Computed values

Within HSE06, TlK2InCl4 (P2/m) is found to have a density of 3.374 g/cm³, a mean distance to the nearest neighbour of 3.192 Å, a lattice constant a of 7.851 Å, a lattice constant b of 4.533 Å, a lattice constant c of 7.901 Å and a β of the conventional cell of 109.3 °.
KHg2InSe4 (I222) was studied in r²SCAN, where its density equals 5.745 g/cm³, its mean distance to the nearest neighbour equals 2.636 Å, its lattice constant a equals 6.962 Å, its lattice constant b equals 8.226 Å, its lattice constant c equals 8.791 Å and its mean distance from the K site to its 8 nearest neighbours equals 3.595 Å.
Within r²SCAN, GeSi6C7 (I-4m2) is found to have a density of 3.657 g/cm³, a mean distance to the nearest neighbour of 1.894 Å, a lattice constant a of 3.102 Å, a lattice constant c of 30.69 Å and a mean distance from the Ge site to its 4 nearest neighbours of 1.953 Å.
Within r²SCAN, Cs2CaMgAs2 (P-4m2) is found to have a density of 3.912 g/cm³, a mean distance to the nearest neighbour of 3.184 Å, a lattice constant a of 4.903 Å, a lattice constant c of 8.477 Å and a mean distance from the Cs site to its 14 nearest neighbours of 4.012 Å.
Within r²SCAN, Mg4GeS2O3 (Cm) is found to have a density of 3.082 g/cm³, a mean distance to the nearest neighbour of 2.046 Å, a lattice constant a of 11.52 Å, a lattice constant b of 4.805 Å, a lattice constant c of 6.699 Å and a β of the conventional cell of 125.0 °.
Within r²SCAN, Y2Si3Al3 (Pmmm) is found to have a density of 3.867 g/cm³, a mean distance to the nearest neighbour of 2.899 Å, a lattice constant a of 4.193 Å, a lattice constant b of 4.336 Å, a lattice constant c of 8.101 Å and a mean distance from the Si site to its 12 nearest neighbours of 2.959 Å.
Mg3Hg2O5 (R-3m) was studied in r²SCAN, where its density equals 8.149 g/cm³, its mean distance to the nearest neighbour equals 2.183 Å, its lattice constant a equals 3.120 Å, its lattice constant c equals 40.18 Å and its mean distance from the Hg site to its 6 nearest neighbours equals 2.438 Å.
Ag3TeF (R3) was studied in r²SCAN, where its density equals 7.268 g/cm³, its mean distance to the nearest neighbour equals 2.394 Å, its lattice constant a equals 6.559 Å, its lattice constant c equals 8.649 Å and its mean distance from the Te site to its 6 nearest neighbours equals 2.784 Å.
Within r²SCAN, Cd7S2Te5 (R3m) is found to have a density of 5.474 g/cm³, a mean distance to the nearest neighbour of 2.710 Å, a lattice constant a of 4.499 Å, a lattice constant c of 77.28 Å and a mean distance from the Cd site to its 4 nearest neighbours of 2.761 Å.
Within HSE06, Ba2BiTaO6 (C2/m) is found to have a density of 8.053 g/cm³, a mean distance to the nearest neighbour of 2.167 Å, a lattice constant a of 10.44 Å, a lattice constant b of 6.039 Å, a lattice constant c of 6.093 Å and a β of the conventional cell of 125.2 °.
Within r²SCAN, Ca2CuAuO4 (P4/mmm) is found to have a density of 6.061 g/cm³, a mean distance to the nearest neighbour of 2.049 Å, a lattice constant a of 3.589 Å, a lattice constant c of 8.608 Å and a mean distance from the Ca site to its 8 nearest neighbours of 2.551 Å.
Within r²SCAN, CsSiSe3 (P-1) is found to have a density of 3.921 g/cm³.
Measurements on S (S8 molecular solid, Fddd) find a density of 2.07 g/cm³ (298 K). sulphur (S) (C2/m) was studied in r2SCAN+D3(BJ), where its density equals 2.238 g/cm³, its mean distance to the nearest neighbour equals 1.881 Å, its lattice constant a equals 10.55 Å, its lattice constant b equals 7.501 Å, its lattice constant c equals 5.277 Å and its β of the conventional cell equals 114.4 °.
ordered Ta0.5Nb0.5Mo (Fm-3m) was studied in r²SCAN, where its density equals 11.62 g/cm³, its mean distance to the nearest neighbour equals 2.786 Å, its lattice constant a equals 6.434 Å and its shortest distance from Mo to another atom equals 2.786 Å.
Within HSE06, BaCaPF (P4/nmm) is found to have a density of 3.637 g/cm³, a mean distance to the nearest neighbour of 2.760 Å, a lattice constant a of 4.664 Å, a lattice constant c of 9.545 Å and a mean distance from the P site to its 4 nearest neighbours of 2.840 Å.
In the lab, VNi2Al (Fm-3m) shows a = 5.8 Å. VNi2Al (Fm-3m) was studied in r²SCAN, where its density equals 6.830 g/cm³, its mean distance to the nearest neighbour equals 2.489 Å, its lattice constant a equals 5.748 Å and its mean distance from the V site to its 8 nearest neighbours equals 2.489 Å.
When InPO4 (Cmcm) is measured, the density is 4.9 g/cm³ (orthorhombic, 298 K) and a = 5.321, b = 8.01, c = 6.795 Å (powder, X-ray diffraction, on the paper's own axes). Within r²SCAN, CrVO4-type indium(III) phosphate is found to have a density of 4.776 g/cm³, a mean distance to the nearest neighbour of 1.626 Å, a lattice constant a of 5.334 Å, a lattice constant b of 8.029 Å, a lattice constant c of 6.813 Å and a mean distance from the P site to its 4 nearest neighbours of 1.541 Å.
Ni2Al (P-62m) was studied in r²SCAN, where its density equals 7.035 g/cm³, its mean distance to the nearest neighbour equals 2.407 Å, its lattice constant a equals 6.726 Å, its lattice constant c equals 2.610 Å and its mean distance from the Al site to its 9 nearest neighbours equals 2.445 Å.
caesium niobate (CsNbO3) (R3m) was studied in HSE06, where its density equals 5.885 g/cm³, its mean distance to the nearest neighbour equals 2.052 Å, its lattice constant a equals 6.003 Å, its lattice constant c equals 7.427 Å and its mean distance from the Cs site to its 12 nearest neighbours equals 3.019 Å.
Within GGA-PBEsol, NbVN2 (P3m1) is found to have a density of 6.148 g/cm³, a mean distance to the nearest neighbour of 1.891 Å, a lattice constant a of 3.070 Å, a lattice constant c of 5.687 Å and a mean distance from the V site to its 4 nearest neighbours of 1.896 Å.
Measurements on Rb2SeCl6 (Fm-3m) find a density of 3.07 g/cm³ (cubic I1_1) and a = 9.98 Å (K2PtCl6 type). Rb2SeCl6 (Fm-3m) was studied in r²SCAN, where its density equals 3.023 g/cm³, its mean distance to the nearest neighbour equals 2.668 Å, its lattice constant a equals 10.05 Å and its mean distance from the Se site to its 6 nearest neighbours equals 2.414 Å.
NbTa2C2 (R-3m) was studied in r²SCAN, where its density equals 12.42 g/cm³, its mean distance to the nearest neighbour equals 2.184 Å, its lattice constant a equals 3.146 Å, its lattice constant c equals 22.41 Å and its mean distance from the Ta site to its 3 nearest neighbours equals 2.166 Å.
Measurements on unstrained C (diamond, Fd-3m) find a density of 3.5 g/cm³ (CVD). carbon (C) (Fd-3m) (+3% (110) biaxial strain) was studied in r²SCAN, where its density equals 3.343 g/cm³, its mean distance to the nearest neighbour equals 1.554 Å, its shortest distance from C to its first shell of neighbours equals 1.554 Å, its longest distance from C to its first shell of neighbours equals 1.588 Å and its strain normal to the (110) plane equals -0.306 %.
Within r²SCAN, ReRhCoSi (F-43m) is found to have a density of 11.73 g/cm³, a mean distance to the nearest neighbour of 2.586 Å, a lattice constant a of 5.972 Å and a mean distance from the Re site to its 8 nearest neighbours of 2.586 Å.
Within r²SCAN, Hg3SeTe2 (P-4m2) is found to have a density of 7.740 g/cm³, a mean distance to the nearest neighbour of 2.772 Å, a lattice constant a of 4.570 Å, a lattice constant c of 19.23 Å and a mean distance from the Hg site to its 4 nearest neighbours of 2.792 Å.
Within r²SCAN, Ba5Sb3P (Cmc2_1) is found to have a density of 5.031 g/cm³, a mean distance to the nearest neighbour of 3.286 Å, a lattice constant a of 17.72 Å, a lattice constant b of 8.960 Å, a lattice constant c of 9.005 Å and a mean distance from P to its nearest neighbour of 2.638 Å.
As measured, Sr2MnWO6 (cubic, (NH4)3FeF6 type, Fm-3m) has a density of 6.59 g/cm³ (calculated from lattice constant). Within r²SCAN, Sr2MnWO6 (I4/m) (remark: not the ground state) is found to have a density of 6.593 g/cm³, a mean distance to the nearest neighbour of 2.075 Å, a lattice constant a of 5.623 Å, a lattice constant c of 8.126 Å and a mean distance from the W site to its 6 nearest neighbours of 1.922 Å.
Within HSE06, HgIn2TeSe3 (Cm) is found to have a density of 6.029 g/cm³, a mean distance to the nearest neighbour of 2.649 Å, a lattice constant a of 8.340 Å, a lattice constant b of 8.498 Å, a lattice constant c of 6.180 Å and a β of the conventional cell of 92.01 °.
Experiment gives MgNiSb (F-43m) a = 6.04 Å. half-Heusler MgNiSb (F-43m) was studied in r²SCAN, where its density equals 6.193 g/cm³, its mean distance to the nearest neighbour equals 2.612 Å, its lattice constant a equals 6.033 Å and its mean distance from the Mg site to its 4 nearest neighbours equals 2.612 Å.
Within r²SCAN, NiPt3Al8 (Pm-3m) is found to have a density of 7.168 g/cm³, a mean distance to the nearest neighbour of 2.477 Å, a lattice constant a of 5.840 Å, a mean distance from Pt to its 8 nearest neighbours of 2.556 Å and a mean distance from Ni to its 8 nearest neighbours of 2.451 Å.
Hg2OS (Cm) was studied in r²SCAN, where its density equals 9.039 g/cm³, its mean distance to the nearest neighbour equals 2.289 Å, its lattice constant a equals 13.28 Å, its lattice constant b equals 3.896 Å, its lattice constant c equals 6.546 Å and its β of the conventional cell equals 102.9 °.
Experimentally, BaS3 (P-421m) has a density of 3.94 g/cm³ and a = 6.871, c = 4.168 Å (single crystal, X-ray diffraction). Within GGA-PBEsol, barium trisulfide (BaS3) (P-42_1m) is found to have a density of 4.100 g/cm³, a mean distance to the nearest neighbour of 2.357 Å, a lattice constant a of 6.793 Å, a lattice constant c of 4.099 Å and a mean distance from the S site to its first shell of neighbours of 2.663 Å.